[r2SCAN+D3(BJ)] Sr2CdI6 [P-31m] (remark: without LO-TO splitting): highest Γ-point phonon frequency = 141 cm⁻¹
[HSE06 hybrid DFT] TiFe4S4 [I4/m] (remark: doubtful): calculated band gap E_g = 0.00 eV
[r2SCAN meta-GGA] Sn2F3I [Cmcm]: cell length a = 4.311 angstrom, b = 14.18 angstrom, cell parameter along the c axis = 9.051 angstrom, crystallographic density D_x = 5.058 g/cm³, mean nearest-neighbor separation = 2.395 angstrom; vs measured: a = 4.371, b = 13.502, c = 9.34 Å (diffraction, on the paper's own axes)
[r2SCAN+D3(BJ)-ATM] ordered Na2AgBr2.5Cl0.5 [Cmmm]: calculated band gap E_g = 2.49 eV
[HSE06 hybrid DFT] ordered In0.8Al0.2P0.6Sb0.4 [Imm2], external pressure of 2 GPa: largest Sb–ligand distance in the first coordination shell = 2.746 angstrom, volumetric strain = -3.036 %
[DFT (PBEsol)] NbNi2PO7 [Cm] (remark: not the ground state): hole conductivity effective mass (directional harmonic mean) = 4.249 mₑ, polycrystalline shear modulus in the Voigt-Reuss-Hill approximation = 43.97 GPa, E_Hill = 118.3 GPa, largest atomic spin magnetic moment = 1.577 Bohr magnetons, Voigt-Reuss-Hill Poisson ratio ν_VRH = 0.345, longitudinal sound speed in the polycrystalline material = 6.360 km s⁻¹
[r2SCAN meta-GGA] ceria (CeO2) [Fm-3m], +1.5% biaxial strain in the (111) plane, other dimensions held: lowest optical phonon frequency at Γ (imaginary shown as negative) = 244.6 cm⁻¹
[PBEsol+D3(BJ)] ZnNaAsO4 [I-4]: CBM effective mass = 0.42 mₑ
[HSEsol] ZnPt2Ba2 [R-3m], cell parameters taken from Ba2Rh2Zn: calculated band gap E_g = 0.00 eV
[PET-MAD-S 1.6 (machine-learned potential)] Al2GaPSb2 [Imm2]: incompressibility = 57 GPa
[DFT-LDA] RuTe2 [Pa-3], at 3 GPa (remark: without LO-TO splitting): highest Γ-point phonon frequency = 247 cm⁻¹; vs measured: RuTe2 (Pa-3) at ambient pressure: highest zone-centre phonon 247 cm⁻¹ (single crystal, 80 K, far-infrared reflectance peak)
[PET-OMAD-S (machine-learned potential)] SnAlCuSe4 [I-4], +1% equibiaxial strain in (001): volume per atom = 24.5 A^3/atom